Simulation summary

crystal	symmetry	system	theory	remark	volume [Å³ per atom]	observed
SiO2	C2	-	PET-OMAD-S (machine-learned potential)	-	17.3	SiO2 (P3221): volume 12.56 Å³/atom (diffraction)
Ge2SSe	P21/c	-	rev-vdW-DF2	-	22.2	-
Nb6Cr3Ni3C2	Imm2	-	PBE	-	13.5	-
Cr2Al4O9	Pbam	-	PBE+U	-	11.0	-
HgZnTe2	R3m	-	LDA	-	30.3	-
MnFeC2O6	R-3	+3% biaxial strain in the (0001) plane	PET-OMat-S (machine-learned potential)	-	10.8	-
CoSe	P63/mmc	2 GPa	PET-OMat-S (machine-learned potential)	-	14.5	CoSe (P63/mmc) at ambient pressure: volume 15.12 Å³/atom (diffraction)
HgCdSeTe	P2221	-	r2SCAN	-	32.3	-
BaSrTi2O6	I4mm	+1.2% biaxial strain parallel to (001)	PBE	-	13.0	-
GeSiO4	Cmmm	-1.2% uniaxial strain along [001]	PBEsol	-	8.5	-
La2FeAlO6	Fm-3m	5 GPa	r2SCAN	-	11.2	-
LiNbO3	C2/m	-	LDA	-	11.4	LiNbO3 (R3c): volume 10.62 Å³/atom (diffraction)
In2GaFeTe6	P-6m2	-	PBEsol	-	29.6	-
Ni3Sn2Sb2	Cm	-0.8% biaxial strain in the (001) plane	PET-OMat-S (machine-learned potential)	-	18.3	-
PtPdSe2S2	P21/c	+1.6% biaxial strain in the (001) plane	PBE	doubtful: it relaxed to a cell whose proportions differ from the given one's by over 8%	24.4	-
HfGa	P-6m2	-	PET-OMat-S (machine-learned potential)	-	19.5	HfGa (Pbcm): volume 18.35 Å³/atom (diffraction)